Q: What does r2SCAN give for YPd5Al4 (P4/mmm) (+1.5% uniaxial strain along [100])?
A: The cell volume per atom is 15.5 Å3/atom.

Q: What does MACE-MPA-0 (machine-learned potential) give for ordered ZnGe0.5Si0.5As2 (I-42m)?
A: The cell volume per atom is 22.9 Å3/atom.

Q: What does rev-vdW-DF2 give for stannous chloride (P-3m1)?
A: The cell volume per atom is 29.7 Å3/atom.
Experiment gives SnCl2 (Pnma) a volume of 26.49 Å³/atom (diffraction).

Task: estimate the PBEsol result for K2ScTlCl6 (R3) (R3 configuration, 30% heteroatomic pairs).
Answer: cell volume per atom 30.4 Å3/atom

Task: estimate the HSE06 result for MnCu14Al (P4/mmm).
Answer: cell volume per atom 12.4 Å3/atom

Task: estimate the LDA result for TiNBr (R-3m).
Answer: cell volume per atom 15.4 Å3/atom
In the lab, TiNBr (Pmmn) shows a volume of 18.26 Å³/atom (diffraction).

Task: estimate the r2SCAN result for Li3N (P6/mmm) (-2% biaxial strain in the (0001) plane).
Answer: cell volume per atom 10.5 Å3/atom
Experimentally, unstrained Li3N (P6/mmm) has a volume of 11.36 Å³/atom (diffraction).

Q: What does rigid-ion Morse (force field) give for rutile SnO2 (P42/mnm) (-0.75% biaxial strain in the (100) plane)?
A: The cell volume per atom is 11.9 Å3/atom.
Experimentally, unstrained SnO2 (P42/mnm) has a volume of 11.92 Å³/atom (diffraction).

Q: What does r2SCAN give for Ta3MoC4 (I4/mmm)?
A: The cell volume per atom is 10.9 Å3/atom.

Q: What does EAM (force field) give for Fe3Co3Pd2 (P4mm) (under 12 GPa pressure)?
A: The cell volume per atom is 11.5 Å3/atom.

Task: estimate the SevenNet-0 (machine-learned potential) result for TiVO4 (Pmc21) (+0.75% biaxial strain in the (001) plane).
Answer: cell volume per atom 17.0 Å3/atom

Task: estimate the HSE06 result for Pt3Ag2Cu2 (C2/m).
Answer: cell volume per atom 15.0 Å3/atom

Task: estimate the PET-OMat-S (machine-learned potential) result for WCoNi2 (I4/mmm).
Answer: cell volume per atom 11.8 Å3/atom

Q: What does r2SCAN give for MgRh4Al3 (P4/mmm)?
A: The cell volume per atom is 13.5 Å3/atom.

Task: estimate the LDA result for ordered In0.75Ga0.25As0.5Sb0.5 (Fmm2).
Answer: cell volume per atom 29.1 Å3/atom

Task: estimate the PET-OMat-S (machine-learned potential) result for PbSrTi2O6 (P4/mmm) (at 6 GPa).
Answer: cell volume per atom 12.0 Å3/atom

Task: estimate the r2SCAN result for MnFe2PdNi2 (P4mm).
Answer: cell volume per atom 12.4 Å3/atom

Q: What does r2SCAN give for Al3Se2S (C2/m) (Immm order)?
A: The cell volume per atom is 19.1 Å3/atom.

Task: estimate the r2SCAN result for Ruddlesden-Popper Ba2SnO4 (I4/mmm) (+2% uniaxial strain along [110]).
Answer: cell volume per atom 16.6 Å3/atom
Experiment gives unstrained Ba2SnO4 (I4/mmm) a volume of 16.17 Å³/atom (diffraction).

Task: estimate the r2SCAN result for Sc5Ga3 (P63/mcm).
Answer: cell volume per atom 21.1 Å3/atom

Q: What does r2SCAN+rVV10 give for C4Cl3CoO4Pb (R3)?
A: The cell volume per atom is 19.6 Å3/atom.

Task: estimate the HSE06 result for YRh2B2C (I4/mmm) (under 10 GPa pressure).
Answer: cell volume per atom 11.6 Å3/atom

Q: What does r2SCAN give for BiSbTe2O7 (C2/c)?
A: The cell volume per atom is 16.5 Å3/atom.

Task: estimate the r2SCAN+D3(BJ) result for ZrMo2Se8 (P-3m1).
Answer: cell volume per atom 28.5 Å3/atom

Task: estimate the PBEsol result for Sr2Rh2Pd (Immm).
Answer: cell volume per atom 22.1 Å3/atom

Task: estimate the PET-OMat-S (machine-learned potential) result for ordered MnSi0.5Ge0.5 (P21).
Answer: cell volume per atom 12.6 Å3/atom

Task: estimate the rev-vdW-DF2 result for SnSTe (R-3m).
Answer: cell volume per atom 26.7 Å3/atom

Task: estimate the PBEsol result for PtRhNiAl3 (P4mm).
Answer: cell volume per atom 13.1 Å3/atom

Task: estimate the r2SCAN result for FeNi5Al2 (I4/mmm).
Answer: cell volume per atom 11.2 Å3/atom

Task: estimate the r2SCAN0 result for SrLiSb (P63/mmc).
Answer: cell volume per atom 28.0 Å3/atom
As measured, SrLiSb (Pnma) has a volume of 27.29 Å³/atom (diffraction).

Q: What does PBEsol give for Ca2CrSbO6 (C2/m) (all spins aligned parallel)?
A: The cell volume per atom is 11.5 Å3/atom.

Task: estimate the PBEsol result for TiNiCo6 (P4/mmm) (P4/mmm order with 67% unlike pairs).
Answer: cell volume per atom 10.8 Å3/atom